Computed values

In$_{3}$I$_{2}$Br [P$\bar{6}$m2, no. 187] by LDA -> hole effective mass (harmonic mean over directions) 0.154 m_e, polycrystalline shear modulus in the Voigt-Reuss-Hill approximation 4.98 GPa, Hill-averaged Young's modulus 13.81 GPa, C$_{11}$ 20.61 GPa, C$_{12}$ 17.72 GPa
ordered Si$_{0.5}$Ge$_{0.5}$ [P$\bar{6}$m2, no. 187], +2% strain applied along the [11$\bar{2}$0] axis by GFN1-xTB (tight binding) (remark: doubtful: the gap is so narrow that the bands may be crossed or inverted) -> calculated direct band gap 0.955 eV
hafnium titanium vanadium nitride (HfTi$_{4}$V$_{2}$N$_{7}$) [R3m, no. 160] by optB88-vdW (remark: doubtful: it includes the strain energy of another functional's geometry) -> formation energy -1.80 eV per atom
Fe-Co compound FeCo$_{3}$ [Pmm2, no. 25] by PBE -> net magnetic moment μ 1.77 μB per atom
strontium lead zirconium oxide (Sr$_{2}$PbZr$_{3}$O$_{9}$) [P4/mmm, no. 123], under an applied pressure of 4 GPa by HSE06 -> calculated direct band gap 4.300 eV
sodium germanide (NaGe$_{2}$) [P$\bar{3}$m1, no. 164] by PBEsol -> V/N 23.5 Å3/atom
lithium niobium bismuth selenide (Li$_{2}$NbBiSe$_{6}$) [R$\bar{3}$, no. 148] by PBEsol -> density 5.898 g/cm3, average nearest-neighbor distance 2.596 Å, unit-cell edge length a 6.326 Å, unit-cell parameter c 19.24 Å, average distance from the Se site to its 3 nearest neighbors 2.643 Å
NiSi$_{2}$ (nickel disilicide) [P4/mmm, no. 123] by PBEsol -> V/N 12.9 Å3/atom; vs experiment: NiSi2 (Fm-3m): volume = 13.17 Å³/atom (diffraction)